ordered Bi2S1.5Te1.5 (space group Cm, no. 8), +3% equibiaxial strain in (0001), other strain components zero; LDA (remark: doubtful: the gap is so narrow that the bands may be inverted); electron effective mass 0.30 m₀
NdCuCoP2 (neodymium copper cobalt phosphide) (space group I-4m2, no. 119); PBEsol+SOC; calculated band gap 0.00 eV
Sc4N (space group Cmce); PBEsol; formation energy -0.73 eV atom⁻¹
ordered Hg0.2Mg0.8S (space group I-4, no. 82), +3% [110] uniaxial strain; HSE12; calculated lowest direct bandgap 3.694 eV
ordered Sr2Zn0.5Cd0.5Sn2OS6 (space group P-4, no. 81); r2SCAN; B_0 43 GPa
K2BaSnI6 (space group R3), at 2 GPa; PET-OMat-S+D3(BJ) (machine-learned potential) (remark: doubtful: it relaxed to a cell whose proportions differ from the given one's by over 8%); volume per atom 41.3 Å3/atom
Hf-Pd-Al compound HfPd6Al (space group Amm2, no. 38); BLYP; density of states within about 0.4 eV of the Fermi energy 0.460 states/eV per atom
YAgO2 (yttrium silver oxide) (space group P63/mmc, no. 194); r2SCAN; electron effective mass 0.62 m₀
C6H8N10O10 (space group P-1, no. 2), under an applied pressure of 6 GPa; HISS; calculated band gap 3.61 eV
δ′-NbN (space group P63/mmc); optB88-vdW; volume per atom 10.9 Å3/atom; vs expt.: volume = 10.55 Å³/atom (diffraction)
PtO2 (platinum oxide) (space group Pa-3, no. 205), +1.2% isotropic strain within the (111) plane; AM05; calculated band gap 0.00 eV; vs expt.: PtO2 (P-3m1): band gap = 1.8 eV (nanostructure, quoted from Jin et al.)
SrCaIrGaO6 (space group Cm, no. 8), +2% [001] uniaxial strain; r2SCAN; longest Sr–neighbour distance in the first coordination sphere 2.576 Å; mean transverse strain ε_trans -0.659 %
TaW2N3 (tantalum tungsten nitride) (space group R32, no. 155); PET-MAD-S 1.6 (machine-learned potential); formation energy -0.56 eV atom⁻¹
ZrV2C2 (zirconium vanadium carbide) (space group Immm, no. 71); HSE06; density of states within about 0.2 eV of the Fermi energy 0.276 states/eV per atom
PdCo3SiGe3 (space group Cm, no. 8), -2.4% equibiaxial strain in (100), other strain components zero; r2SCAN (remark: doubtful); energy difference ΔE with respect to the unstrained lattice 18.70 meV atom⁻¹
V5MnFe4 (space group P4/mmm); r2SCAN (remark: doubtful); density of states within about 0.2 eV of the Fermi energy 0.673 states/eV per atom; spin polarization near the Fermi level 31.03 %; maximum spin magnetic moment on a single atom 2.473 μ_B
NiSe2 (nickel selenide) (space group R-3m, no. 166); HSE06+D3(BJ); volume per atom 19.2 Å3/atom; vs expt.: NiSe2 (Pa-3): volume = 17.67 Å³/atom (diffraction)
Ni5GaP (space group P4/mmm), -0.8% biaxial strain in the (100) plane; PET-OMat-S (machine-learned potential); energy difference ΔE with respect to the unstrained lattice 1.244 meV atom⁻¹; average in-plane stress (tensile positive) -2.176 GPa
Cd2HgMgTe4 (space group Cm); PET-OMat-S (machine-learned potential); lowest zone-centre optic mode frequency (negative when imaginary) 23.05 cm⁻¹
UCuSb (space group P63/mmc); MACE-MPA-0 (machine-learned potential) (remark: without LO-TO splitting); top zone-centre optical mode 120 cm⁻¹
ordered Mg0.5Cd0.5CN2 (space group R-3m, no. 166); r2SCAN; calculated band gap 3.46 eV
HfMo2VN4 (hafnium molybdenum vanadium nitride) (space group Cm, no. 8); HSE06; calculated band gap 0.00 eV
Cu6SnTeS8 (space group F-43m, no. 216); r2SCAN; density 4.744 g/cm^3; mean distance to the closest neighbouring atom 2.351 Å; unit cell dimension a 10.74 Å; mean bond length between the Te site and its 4 nearest neighbours 2.582 Å
NbS (niobium sulfide) (space group P-6m2, no. 187); LDA; density of states within about 0.2 eV of the Fermi energy 0.627 states/eV per atom; mean Fermi velocity ⟨v_F⟩ 5.619 10⁵ m/s
AgAlSe2O8 (space group C2/m, no. 12), under an applied pressure of 6 GPa; r2SCAN (remark: doubtful); directional harmonic mean hole mass ⟨1/m_h*⟩⁻¹ 2.145 m₀
Lu5N3O3 (space group Pmm2, no. 25); r2SCAN; volume per atom 18.5 Å3/atom
C5H4O3 (space group P21/c, no. 14), under an applied pressure of 8 GPa; r2SCAN+D3(BJ) (remark: doubtful: the cell isn't fully relaxed); electron effective mass 2.18 m₀
Ru-Ni compound Ru2Ni (space group C2/m, no. 12); SevenNet-0 (machine-learned potential); G_VRH 30.28 GPa; VRH Young's modulus 87.48 GPa; Voigt-Reuss-Hill Poisson ratio ν_VRH 0.445; longitudinal wave velocity of the polycrystalline aggregate 5.231 km/s; v_t (polycrystal) 1.650 km/s; Debye temperature from elastic constants 238.0 K
V-Co compound VCo3 (space group P63/mmc, no. 194), +1.5% isotropic strain within the (0001) plane; HSE06; calculated band gap 0.00 eV
TaMoNiAl (space group F-43m); r2SCAN; unit cell dimension a 6.171 Å; density 10.25 g/cm^3; mean distance to the closest neighbouring atom 2.672 Å; distance from molybdenum to the closest atom in its first coordination shell 2.672 Å; longest Mo–neighbour distance in the first coordination sphere 2.672 Å
In2AlN3 (indium aluminum nitride) (space group P3m1, no. 156); HSE06@PBE; calculated band gap 1.32 eV
MgMnPt2N (magnesium manganese platinum nitride) (space group P4/mmm, no. 123); HSE06 (remark: not the ground state); net magnetization 0.78 μB per atom